Q: What does DFT (PBEsol) give for Ce3InN (space group Pm-3m) (remark: without LO-TO splitting)?
A: The ω_max(Γ) is 377 1/cm.

Task: estimate the DFT (r2SCAN) result for TlMgRbF4 (space group I4mm, No. 107) (on the lattice of KMgTlF4) (remark: without LO-TO splitting).
Answer: ω_max(Γ) 465 1/cm

Q: What does DFT (r2SCAN) give for L21 InPd2Gd (+2% biaxial strain in the (001) plane, other dimensions held) (remark: without LO-TO splitting)?
A: The ω_max(Γ) is 132 1/cm.

Q: What does vdW-DF2 give for HgZn3SeTe3 (space group R3m) (at 3 GPa) (remark: without LO-TO splitting)?
A: The ω_max(Γ) is 204 1/cm.

Task: estimate the rVV10 result for HfCuLiBr6 (space group R3, No. 146) (+2.25% shear strain between [1-100] and [0001]) (remark: without LO-TO splitting).
Answer: ω_max(Γ) 241 1/cm

Q: What does DFT (PBEsol) give for AgRbS (space group P-6m2, No. 187) (remark: without LO-TO splitting)?
A: The ω_max(Γ) is 207 1/cm.

Q: What does PET-MAD-S 1.6 (machine-learned potential) give for CuZnAu2Sc2 (space group I4/mmm, No. 139) (remark: without LO-TO splitting)?
A: The ω_max(Γ) is 258 1/cm.

Task: estimate the DFT (r2SCAN) result for Cr6PdPtN2 (space group Fm-3m) (+4.5% shear strain between [001] and [110]) (remark: doubtful: the cells may be in different spin or electronic states, so their differences needn't come from the stated change; without LO-TO splitting).
Answer: ω_max(Γ) 718 1/cm

Q: What does PET-OMat-S (machine-learned potential) give for TaCaN2 (space group R-3m, No. 166) (remark: without LO-TO splitting)?
A: The ω_max(Γ) is 596 1/cm.

Task: estimate the DFT (PBEsol) result for Al2InBN4 (space group P-42m, No. 111) (+2.4% uniaxial strain along [001]) (remark: without LO-TO splitting).
Answer: ω_max(Γ) 729 1/cm

Task: estimate the DFT (PBEsol) result for Cs4TlCl5 (space group I4) (-1.2% uniaxial strain along [100]) (remark: without LO-TO splitting).
Answer: ω_max(Γ) 128 1/cm

Task: estimate the DFT (r2SCAN) result for hcp cobalt (space group P63/mmc, No. 194) (remark: without LO-TO splitting).
Answer: ω_max(Γ) 121 1/cm

Q: What does DFT (PBEsol) give for NbLa2KO6 (space group C2/m, No. 12) (-2% biaxial strain in the (001) plane) (remark: without LO-TO splitting)?
A: The ω_max(Γ) is 787 1/cm.

Q: What does DFT (r2SCAN) give for NiRhLu2 (space group P4/mmm, No. 123) (remark: without LO-TO splitting)?
A: The ω_max(Γ) is 151 1/cm.

Q: What does Stillinger-Weber (force field) give for Zn5S4Te (space group P3m1, No. 156) (-3% uniaxial strain along [1-100]) (remark: without LO-TO splitting)?
A: The ω_max(Γ) is 459 1/cm.

Q: What does DFT (r2SCAN) give for Pb2Mg2SeSTe2 (space group Pm) (remark: without LO-TO splitting)?
A: The ω_max(Γ) is 252 1/cm.

Q: What does BEEF-vdW give for RuIrW2 (space group P4/mmm, No. 123) (remark: without LO-TO splitting)?
A: The ω_max(Γ) is 217 1/cm.

Task: estimate the DFT (PBEsol) result for K3Cs5S2Se2 (space group Cm, No. 8) (+2.4% uniaxial strain along [100], other dimensions held) (remark: without LO-TO splitting).
Answer: ω_max(Γ) 169 1/cm

Task: estimate the DFT (r2SCAN) result for Pb3AuBa (space group I4mm, No. 107) (on the lattice of BaAuIn3) (remark: without LO-TO splitting).
Answer: ω_max(Γ) 155 1/cm

Q: What does PET-OMat-S (machine-learned potential) give for Ca4N2ClI (space group R-3m, No. 166) (remark: without LO-TO splitting)?
A: The ω_max(Γ) is 469 1/cm.

Q: What does DFT (r2SCAN) give for Au2TiHf (space group P4mm, No. 99) (-2.25% biaxial strain in the (001) plane, other dimensions held) (remark: without LO-TO splitting)?
A: The ω_max(Γ) is 271 1/cm.

Q: What does vdW-DF2 give for NbTi2Te2 (space group I4/mmm, No. 139) (remark: without LO-TO splitting)?
A: The ω_max(Γ) is 227 1/cm.

Q: What does DFT (r2SCAN) give for Cs2PdClBr3 (space group Amm2) (remark: without LO-TO splitting)?
A: The ω_max(Γ) is 289 1/cm.

Q: What does hybrid DFT (HSE06) give for AlSb (space group F-43m) (-1% uniaxial strain along [110]) (remark: without LO-TO splitting)?
A: The ω_max(Γ) is 323 1/cm.
In the lab, unstrained AlSb (F-43m) shows a highest zone-centre phonon of 319 cm⁻¹ (infrared reststrahlen reflectivity).

Task: estimate the PET-MAD-S 1.6 (machine-learned potential) result for Pd2W (space group Immm, No. 71) (+3% biaxial strain in the (001) plane) (remark: without LO-TO splitting).
Answer: ω_max(Γ) 228 1/cm

Task: estimate the SevenNet-0 (machine-learned potential) result for Cu4YLa (space group F-43m, No. 216) (remark: without LO-TO splitting).
Answer: ω_max(Γ) 161 1/cm

Q: What does HSE12s+SOC give for RhPt3 (space group Pm-3m, No. 221) (at 6 GPa) (remark: without LO-TO splitting)?
A: The ω_max(Γ) is 220 1/cm.

Task: estimate the PET-MAD-S 1.6 (machine-learned potential) result for CaSrBa2 (space group P4mm, No. 99) (remark: without LO-TO splitting).
Answer: ω_max(Γ) 123 1/cm

Q: What does DFT (PBEsol) give for GaInZn3O6 (space group R3m, No. 160) (remark: without LO-TO splitting)?
A: The ω_max(Γ) is 617 1/cm.

Task: estimate the SevenNet-0 (machine-learned potential) result for CuBa4 (space group Pm-3m, No. 221) (remark: without LO-TO splitting).
Answer: ω_max(Γ) 107 1/cm

Task: estimate the DFT (PBEsol) result for AlFeMn (space group P4/nmm, No. 129) (remark: without LO-TO splitting).
Answer: ω_max(Γ) 360 1/cm

Task: estimate the rVV10 result for HfSnSe4 (space group C2/m) (remark: without LO-TO splitting).
Answer: ω_max(Γ) 210 1/cm